When the cesium potassium indium fluoride CsKIn$_{2}$F$_{6}$ in R3, rhombohedral ((10$\bar{1}$0)-plane biaxial strain: +1.6%) is calculated with r²SCAN, the energy relative to the unstrained cell is 0.816 meV/atom and the mean in-plane stress, positive in tension is 0.611 GPa. We ran vdW-DF3-opt2 on CoSn2 in I4/mcm (-1.5% uniaxial strain along [001]) and found that its density of states within about 0.2 eV of the Fermi level is 0.482 states/eV per atom. When SrMnSi in P4/nmm is calculated with HSE, the computed band gap is 0.00 eV. We ran rVV10 on Pt$_{4}$SeS$_{5}$Te$_{2}$ in P1, triclinic and found that its volume is 21.1 Å³ per atom. When K$_{2}$ZrPoO$_{6}$ in P4/mmm, tetragonal (P4/mmm configuration, 33% heteroatomic pairs) is calculated with RPA@r²SCAN, the energy relative to the Fm-3m order is 91.84 meV/atom. When the titanium molybdenum nitride TiMo$_{3}$N$_{4}$ in P2/m, monoclinic is calculated with GGA-PBEsol, the formation energy is -0.94 eV per atom. We ran GGA-PBEsol on the magnesium mercury telluride MgHgTe$_{2}$ in Pmn2$_{1}$, orthorhombic and found that its energy relative to the I-42d order is -2.645 meV/atom. We ran r²SCAN on Pt3AuSn8 in R-3 and found that its lattice constant a is 9.337 Å, its lattice constant c is 11.40 Å, its density is 10.02 g/cm³, its mean distance to the nearest neighbour is 2.696 Å, its shortest distance from Pt to its first shell of neighbours is 2.675 Å and its longest distance from Pt to its first shell of neighbours is 2.727 Å. When alpha-Ta$_{2}$C (applied [1$\bar{1}$00]–[0001] shear of +1.12%) is calculated with r²SCAN, the reflectance at 589 nm is 51.64 %, the refractive index at 589 nm is 3.565, the extinction coefficient at 589 nm is 2.941, the refractive index at 193 nm is 2.115 and the extinction coefficient at 193 nm is 2.206. When InN in P42/mnm (-1.5% biaxial strain in the (001) plane) is calculated with PET-OMat-S (machine-learned potential), the volume is 16.5 Å³ per atom. Experiment gives unstrained InN (P63mc) a volume of 15.39 Å³/atom (diffraction). We ran PET-OMAD-S (machine-learned potential) on D022 NbAl$_{3}$ in I4/mmm, tetragonal ((110)-plane biaxial strain: +1%) and found that its volume is 15.9 Å³ per atom. When Zn$_{2}$SeO in P$\bar{4}$m2, tetragonal is calculated with GGA-PBEsol, the formation energy is -0.95 eV per atom. We ran GGA-PBEsol on Li$_{5}$Co$_{2}$S$_{4}$Br in Imm2, orthorhombic (remark: doubtful: the gap is so narrow that the bands may be crossed or inverted) and found that its computed band gap is 0.06 eV. We ran LDA on the Ti-Co compound TiCo$_{5}$ in Cm, monoclinic ((010)-plane biaxial strain: +1.5%) and found that its density of states within about 0.2 eV of the Fermi level is 1.079 states/eV per atom, its spin polarisation near the Fermi level is -20.78 % and its largest spin moment on one atom is 1.118 μB. We ran GGA-PBEsol on the sodium copper nitride Na$_{5}$CuN$_{2}$ in I4/mmm, tetragonal (uniaxial [001] strain of +1%) and found that its density of states within about 0.2 eV of the Fermi level is 0.431 states/eV per atom, its energy relative to the unstrained cell is 0.649 meV/atom and its uniaxial stress, positive in tension is 1.057 GPa. We ran GGA-PBEsol on the cobalt nickel sulfide CoNiS$_{3}$ in R$\bar{3}$, rhombohedral and found that its density of states within about 0.2 eV of the Fermi level is 0.738 states/eV per atom. We ran r²SCAN on MnCoNi4 in Pmmm and found that its magnetic moment is 1.34 μB per atom. We ran HSE12s on YScO3 in Pnma and found that its computed smallest direct gap is 6.729 eV and its median energy of the optical transitions is 10.72 eV. We ran PET-OMat-S (machine-learned potential) on the lithium thorium nitride Li$_{2}$ThN$_{2}$ in P$\bar{3}$m1, trigonal and found that its shear modulus (Hill average) is 63.41 GPa, its Young's modulus (Hill average) is 159.8 GPa, its elastic constant C11 is 224.6 GPa, its elastic constant C12 is 67.19 GPa, its elastic constant C13 is 59.32 GPa and its elastic constant C33 is 183.9 GPa. We ran PET-OMat-S (machine-learned potential) on the Li-Y-Ni-Sn compound LiYNiSn in F$\bar{4}$3m, cubic and found that its lowest optical phonon at the zone centre (negative if imaginary) is 140.7 cm⁻¹. We ran PET-OMat-S (machine-learned potential) on the copper cadmium tin sulfide Cu$_{4}$CdSnS$_{6}$ in P2/m, monoclinic and found that its lowest optical phonon at the zone centre (negative if imaginary) is -38.06 cm⁻¹. When the Pt-Ni-Al compound PtNi$_{4}$Al$_{5}$ in P4/m, tetragonal is calculated with SevenNet-l3i5 (machine-learned potential), the lowest optical phonon at the zone centre (negative if imaginary) is 71.20 cm⁻¹. We ran GGA-PBEsol on CaSb in P63/mmc (+4.5% biaxial strain in the (0001) plane) (remark: doubtful: the k-mesh, or the interpolation on it, may be too coarse) and found that its volume is 33.7 Å³ per atom. We ran WC on the V-Fe-Co-Rh compound VFeCoRh in Pmmm, orthorhombic and found that its magnetic moment is 0.30 μB per atom.